Simulation summary

With rev-vdW-DF2, we obtain for rock-salt lead selenide [Fm-3m] a volume of 29.3 Å^3/atom. In experiments on it, the volume is 28.67 Å³/atom (298 K, diffraction).